Computed values

In the lab, CuAl2O4 (Fd-3m) shows a volume of 9.40 Å³/atom (diffraction). copper(II) aluminate (Fd-3m, no. 227) was studied in PBE, where its mean atomic volume equals 9.7 A^3/atom.
Within SCAN, ThScAs2 (thorium scandium arsenide) (P4/mmm, no. 123) is found to have a mean atomic volume of 24.4 A^3/atom.
Within PBEsol, the (010) surface of ZrTiGe2 (Amm2) (3.9 Å film) is found to have a work function φ of 4.03 eV.
Within PBEsol, the AlMoB MAB phase(001) surface (Cmcm, no. 63) (6.2 Å thick layer) is found to have a γ_surf of 3.06 J m⁻².
Within HSE06, In on the Pb site (8-fold site) in α-lead(II) orthovanadate (C2, no. 5) (substitution level 1/6) (remark: doubtful) is found to have a total spin magnetic moment of the cell of 0.000 μB and a largest local magnetic moment (spin contribution) of 0.000 μB.
Within GFN1-xTB (tight binding), ordered Si0.5Ge0.5 (C2/m, no. 12) is found to have a mean atomic volume of 23.2 A^3/atom.
Sn3Si4Ge (Cm) was studied in r2SCAN, where its mean interatomic distance between germanium and its 4 nearest neighbouring atoms equals 2.514 Å and its mean interatomic distance between silicon and its 4 nearest neighbouring atoms equals 2.510 Å.
When Cu3Se2 (P-421m) is measured, the volume is 17.54 Å³/atom (diffraction). umangite (Cu3Se2) was studied in MACE-MPA-0 (machine-learned potential), where its mean atomic volume equals 18.1 A^3/atom.
Ag2ClBr (R-3m) was studied in PET-MAD-S 1.6 (machine-learned potential), where its formation energy from the elements equals -0.59 eV per atom.
Within LDA, a 2D form of Sn2Ge2S3Te (Pm, no. 6) (1L) is found to have a CBM effective mass of 0.21 mₑ.
Within PBE, the (001) face of HfVN2 (hafnium vanadium nitride) (Pmmn, no. 59) (15.3 Å thick layer) is found to have a work function φ of 3.66 eV.
Within PBEsol, LaSiGeNbO8 (I-4m2, no. 119) is found to have a formation energy from the elements of -2.50 eV per atom.
Sn2Si3C2Ge3 (Cm, no. 8) was studied in PBE, where its calculated band gap equals 0.00 eV.
In the lab, ZrO2 (phase not stated) shows an electron affinity of 2.4 eV. the monoclinic zirconium oxide(010) surface (P2_1/c, no. 14) (5.2 Å thick layer) was studied in WC, where its conduction band minimum below the vacuum level equals 0.89 eV.
L12 Au3Pd was studied in PBE (remark: doubtful), where its DOS within ~0.4 eV of EF equals 0.359 states/eV per atom.
A 2D form of Mo4SeS3Te4 was studied in HSE06 (remark: doubtful), where its ionization potential equals 6.21 eV.
Within PBE, the Mn-Au-In compound MnAuIn4 (I422, no. 97) is found to have a mean atomic volume of 22.1 A^3/atom.
Within PBE+D3(BJ), MoW2S5Se (Cm, no. 8) is found to have a reciprocal of the direction-averaged inverse hole effective mass of 0.790 mₑ.
NbSiC2 (P63mc) was studied in PBEsol, where its cell parameter a equals 3.184 Å, its unit-cell edge length c equals 11.06 Å, its ρ equals 4.958 g cm⁻³, its avg. NN distance rNN equals 1.954 Å and its shortest interatomic contact equals 1.918 Å.
Within PBE+D3(BJ), the (100) surface of CsLiTeO4 (I-4) (15.1 Å film) is found to have a conduction band minimum below the vacuum level of 4.08 eV.
Within PBE, the niobium digermanide(001) surface (I4/mmm, no. 139) (8.5 Å thick layer) is found to have a DOS within ~0.2 eV of EF of 0.386 states/eV per atom.
Within PBEsol, the (0001) surface of Li3Ag (P63/mmc) (9.3 Å film) is found to have an avg. NN distance rNN of 2.731 Å, a film thickness (nucleus to nucleus) of 6.859 Å and a shortest interatomic contact of 2.687 Å.
The (110) face of YInN2 (yttrium indium nitride) (P4/mmm, no. 123) (9.5 Å thick layer) was studied in PBEsol, where its DOS within ~0.2 eV of EF equals 0.052 states/eV per atom.
Within PBE, the (11-20) face of TiMoN2 (titanium molybdenum nitride) (P-6m2, no. 187) (5.7 Å thick layer) is found to have a work function φ of 3.58 eV.
In the lab, Ta2O5 (Amm2) shows a band gap of 4.0 eV (powder, diffuse reflectance). tantalum(V) oxide (Pmmn, no. 59) was studied in HSE06@PBE, where its calculated direct gap Eg,dir equals 4.626 eV.
Within SCAN, the (100) surface of CaMgH4 (P21/m) (11.5 Å film) is found to have an ionization potential of 6.13 eV.
Within PBEsol, Ga3InAl2AsN5 (P3, no. 143) is found to have a compression modulus of 153 GPa.
The (0001) face of W-Pb compound WPb2 (P6_222, no. 180) (7.6 Å thick layer) was studied in PBE, where its γ_surf equals 0.60 J m⁻².
In experiments on NbSi2 (P6222), the volume is 14.60 Å³/atom (diffraction). Within PBEsol, C40 niobium disilicide is found to have a mean atomic volume of 14.4 A^3/atom.
C substituting for N (next to 5 Hf and 1 Ti) in HfTiN2 (P4/nmm) (25% C) was studied in PBEsol, where its DOS within ~0.4 eV of EF equals 0.346 states/eV per atom.
Within PBE, a neutral Al vacancy (site 2 of 3) in InAlPAs (Pm) (24-atom cell) is found to have a calculated maximum bandgap in the neighbourhood of the Fermi energy of 0.420 eV and a calculated gap between the highest occupied and lowest unoccupied levels of 0.000 eV.
Within PBEsol, a thin (110)-oriented layer of Nb-Rh compound NbRh (~8 Å thick, outermost Rh replaced by Cu) is found to have an avg. NN distance rNN of 2.641 Å, a thickness between the outermost atoms of 5.704 Å and a first-neighbor distance from a substitutional site to the film's host atoms of 2.656 Å.